Cs2Hg6S7 (space group P42nm) | revTPSS | volume 28 Å³/atom [lab value: volume 27.62 Å³/atom (215 K, diffraction)]